First-principles data

NiWB2 (space group Pm) by LDA -> density of states within about 0.4 eV of the Fermi energy 0.371 states/eV per atom, WB–NiB mixing energy (Cmcm endmembers as reference) 69.36 meV/atom
Zr5Mo (space group C2/m, monoclinic), -1.2% biaxial strain in the (001) plane by SG4 -> density of states within about 0.2 eV of the Fermi energy 1.322 states/eV per atom
AlS (space group Pnnm, orthorhombic) by r2SCAN -> density ρ 2.114 g/cm³, mean nearest-neighbour (NN) spacing 2.295 Å, a 5.538 Å, b 9.232 Å, c lattice constant 3.628 Å, mean distance d_avg of the 4 nearest atoms from the Al site 2.374 Å
K4SeS5 (space group Cm) by HSE06 -> computed band gap 2.2 eV
BaNiRuGe2 (space group F222, orthorhombic) by HSEsol -> computed band gap 0.0 eV
Ag2SnGeCl6 (space group R3, rhombohedral) by r2SCAN (remark: doubtful: two programs disagree under PBEsol) -> orientationally averaged effective hole mass (harmonic average) 1.528 m_0
Al4NP2As (space group Pmm2, orthorhombic), -0.5% uniaxial strain along [001] by PBEsol (remark: without LO-TO splitting) -> maximum zone-center phonon frequency (no LO-TO splitting) 513 cm-1
KLu2NbO6 (space group C2/m) by PBEsol -> computed direct band gap 3.393 eV
NaSrAlH6 (space group F-43m) by HSE06 (remark: without LO-TO splitting) -> maximum zone-center phonon frequency (no LO-TO splitting) 1575 cm-1
Fr3OBr (space group P63/mmc, hexagonal) by r2SCAN (remark: doubtful) -> orientationally averaged effective hole mass (harmonic average) 1.968 m_0
KInSe (space group Cmcm, orthorhombic) by r2SCAN (remark: without LO-TO splitting) -> maximum zone-center phonon frequency (no LO-TO splitting) 163 cm-1
InCu2Sn4 (space group R-3m, rhombohedral), on the lattice of AgCu2Sn4 by r2SCAN -> minimum optical phonon frequency ω_min at the Γ point (imaginary modes negative) 60.97 cm-1
SnGeO4 (space group Pmmm, orthorhombic) by r2SCAN -> minimum optical phonon frequency ω_min at the Γ point (imaginary modes negative) 91.60 cm-1
Cs2TiF4Cl2 (space group C2/m, monoclinic), -1.6% biaxial strain in the (001) plane by DSH -> computed direct band gap 8.056 eV
Sr3CaBr8 (space group I4/mmm), +1.5% uniaxial strain along [001] by r²SCAN+rVV10 -> total energy per atom referenced to zero strain 1.446 meV/atom, uniaxial stress σ (positive in tension) 0.946 GPa
LaHfN2 (space group R-3m, rhombohedral) by LDA -> heat of formation -2.0 eV atom⁻¹
HfZr3Cu2 (space group P4mm) by PET-OMAD-S (machine-learned potential) -> atomic volume 19 Å3/atom
HfSe2 (space group R-3m) by HSE06+D3 (remark: doubtful: two programs disagree under rev-vdW-DF2) -> computed band gap 1.1 eV [experiment: HfSe2 (CdI2 type, P-3m1): band gap 1.13 eV (indirect, optical absorption)]
Ti3GaB4 (space group Pmmm, orthorhombic) by r2SCAN -> density of states within about 0.2 eV of the Fermi energy 0.320 states/eV per atom
Ta2NiIrPt2Zn2 (space group C222, orthorhombic) by r2SCAN -> density of states within about 0.4 eV of the Fermi energy 0.490 states/eV per atom, ω_max(Γ) of the simulation cell 223.2 cm-1, TaIrPtZn–TaNiPtZn mixing energy (I-4m2 endmembers as reference) 5.245 meV/atom
Mg2GeSiAs4 (space group I-4, tetragonal) by PBEsol -> Debye temperature ΘD from the average sound velocity 297.7 K
NaMgAs (space group P-6m2, hexagonal) by PBEsol+D3(BJ) -> density of states within about 0.2 eV of the Fermi energy 0.061 states/eV per atom
TeSe3O8 (space group Ama2, orthorhombic), -3% uniaxial strain along [010], other dimensions held by DSH -> computed band gap 5.7 eV
W2STe2Se (space group Cm, monoclinic) by HSE06 (remark: doubtful: it includes the strain energy of another functional's geometry) -> W2STe3–W2SSe3 mixing energy (P3m1 endmembers as reference) 8.801 meV/atom
Ir, -1.6% biaxial strain in the (111) plane by r2SCAN -> a 3.816 Å, density ρ 22.98 g/cm³, mean nearest-neighbour (NN) spacing 2.675 Å, shortest Ir–X distance (X in the first shell) 2.675 Å, longest Ir–X distance (X = first-shell neighbor) 2.721 Å, lattice strain Δd/d0 of the (111) planes 0.908 % [experiment: unstrained Ir (Fm-3m): a = 3.83 Å; unstrained Ir (fcc, Fm-3m): density 22420 kg/m³ (290 K)]
Hf3C2P (space group P-3m1) by PBEsol -> atomic volume 14 Å3/atom
orthorhombic tridymite (SiO2) (space group C2221, orthorhombic), +1.6% uniaxial strain along [100] by non-SCC DFTB (tight binding) -> atomic volume 14 Å3/atom [experiment: unstrained SiO2 (C2221): volume 15.08 Å³/atom (diffraction)]
CsTlCu2Br3Cl (space group P1, triclinic) by HSE06 (remark: doubtful: it relaxed to a cell whose proportions differ from the given one's by over 8%) -> computed band gap 4.1 eV
low-pressure Mg3BN3, at 12 GPa by PBEsol -> computed direct band gap 1.365 eV
Lu2PdAg (space group P4/mmm, tetragonal), +0.5% uniaxial strain along [110] by MACE-MPA-0 (machine-learned potential) -> minimum optical phonon frequency ω_min at the Γ point (imaginary modes negative) 54.93 cm-1
Ru2GeSb (space group Pmc21) by PET-OMAD-S (machine-learned potential) (remark: without LO-TO splitting) -> maximum zone-center phonon frequency (no LO-TO splitting) 286 cm-1
LiRuF6 (space group P312, trigonal), +2.4% biaxial strain in the (0001) plane, other dimensions held by DD-RSH-CAM -> computed band gap 7.9 eV